r²SCAN run on ZrAuIn [P63mc] (remark: without LO-TO splitting) finished: top optical phonon = 184 cm-1
r²SCAN run on Rb3LaBr6 [C2/m], on the lattice of Rb3LaCl6 (remark: without LO-TO splitting) finished: top optical phonon = 195 cm-1
r²SCAN run on silver manganese aluminum telluride AgMnAlTe3 [Cm, No. 8] (remark: not the ground state; without LO-TO splitting) finished: top optical phonon = 326 cm-1
r2SCAN+D3(BJ) run on K4H2ClBr [P2/m] (remark: without LO-TO splitting) finished: top optical phonon = 641 cm-1
GGA-PBEsol run on YScO4 [Cm], +1% biaxial strain in the (010) plane (remark: without LO-TO splitting) finished: top optical phonon = 904 cm-1
HSEsol run on LaAg2Al2 [I4/mmm], at 3 GPa (remark: without LO-TO splitting) finished: top optical phonon = 367 cm-1
GGA-PBEsol run on rock-salt ScSe [Fm-3m, No. 225] (remark: without LO-TO splitting) finished: top optical phonon = 246 cm-1
r²SCAN run on Ti4Si2CN [P-3m1] (remark: without LO-TO splitting) finished: top optical phonon = 647 cm-1
GGA-PBEsol run on LaRh2B2O [I4/mmm, No. 139] (remark: without LO-TO splitting) finished: top optical phonon = 666 cm-1
rVV10 run on HfZrSe2Te2 [P-3m1], +1% biaxial strain in the (0001) plane (remark: without LO-TO splitting) finished: top optical phonon = 212 cm-1
GGA-PBEsol run on strontium sulfide SrS2 [I4/mcm, No. 140] (remark: without LO-TO splitting) finished: top optical phonon = 476 cm-1; vs expt.: SrS2 (C2/c): highest zone-centre phonon 474 cm⁻¹ (nanostructure, Raman)
HSE run on La2Mn2O3Te2 [Immm, No. 71] (remark: without LO-TO splitting) finished: top optical phonon = 443 cm-1
GGA-PBEsol run on Mo-Rh-Ir compound Mo2RhIr [Pmmm, No. 47] (remark: without LO-TO splitting) finished: top optical phonon = 222 cm-1
r2SCAN+D3(BJ)-ATM run on CsYS2O8 [P-3m1, No. 164], with the lattice vectors of CsScS2O8 (remark: without LO-TO splitting) finished: top optical phonon = 1313 cm-1
HSE run on Ir-Ni compound IrNi7 [Fm-3m, No. 225] (remark: without LO-TO splitting) finished: top optical phonon = 288 cm-1
GGA-PBEsol run on KHBr2 [I4/mcm, No. 140] (remark: without LO-TO splitting) finished: top optical phonon = 997 cm-1
LDA run on scandium selenide Sc2Se3 [R-3c, No. 167] (remark: without LO-TO splitting) finished: top optical phonon = 302 cm-1
HSE run on Sr-Mg-Ag-Sn compound SrMgAgSn2 [I-4m2, No. 119], +3% strain along [001], no Poisson relaxation (remark: without LO-TO splitting) finished: top optical phonon = 220 cm-1
PET-MAD-S 1.6 (machine-learned potential) run on Ti4AlSiN2 [P-6m2, No. 187] (remark: without LO-TO splitting) finished: top optical phonon = 579 cm-1
GGA-PBEsol run on TiNb2CN2 [Amm2, No. 38] (remark: without LO-TO splitting) finished: top optical phonon = 607 cm-1
PET-OMat-S (machine-learned potential) run on cadmium mercury selenide Cd3Hg2Se5 [R3m, No. 160], +1% (10-10) biaxial strain (remark: without LO-TO splitting) finished: top optical phonon = 175 cm-1
MACE-MPA-0 (machine-learned potential) run on rubidium sodium magnesium oxide RbNaMgO2 [C2/c, No. 15] (remark: without LO-TO splitting) finished: top optical phonon = 518 cm-1
HSE run on Nb-Mn-Al compound NbMn4Al [F-43m, No. 216] (remark: without LO-TO splitting) finished: top optical phonon = 408 cm-1
MACE-MPA-0 (machine-learned potential) run on TaVCu6Zn4 [I4/mmm], at 20 GPa (remark: without LO-TO splitting) finished: top optical phonon = 280 cm-1
r²SCAN run on ScPO4 [P2/c, No. 13] (remark: without LO-TO splitting) finished: top optical phonon = 925 cm-1
PET-OMat-S (machine-learned potential) run on Ti-Pt compound Ti3Pt4 [I4/mmm, No. 139] (remark: without LO-TO splitting) finished: top optical phonon = 261 cm-1
r²SCAN run on YVO4 [I41/amd] (remark: without LO-TO splitting) finished: top optical phonon = 916 cm-1; vs expt.: highest zone-centre phonon 891 cm⁻¹ (powder, FT-Raman)
PET-OMat-S+D3(BJ) (machine-learned potential) run on YSi2NbO8 [I-4, No. 82] (remark: without LO-TO splitting) finished: top optical phonon = 854 cm-1
PET-OMAD-S (machine-learned potential) run on vanadium phosphide VP2 [C2/m, No. 12] (remark: without LO-TO splitting) finished: top optical phonon = 447 cm-1
SevenNet-l3i5 (machine-learned potential) run on hafnium zirconium vanadium nitride Hf2ZrVN4 [Pmmm, No. 47] (remark: without LO-TO splitting) finished: top optical phonon = 517 cm-1
LDA run on Cr-Rh compound CrRh [P4/mmm, No. 123] (remark: without LO-TO splitting) finished: top optical phonon = 202 cm-1
GGA-PBEsol run on In2SnI4 [C2/m] (remark: without LO-TO splitting) finished: top optical phonon = 114 cm-1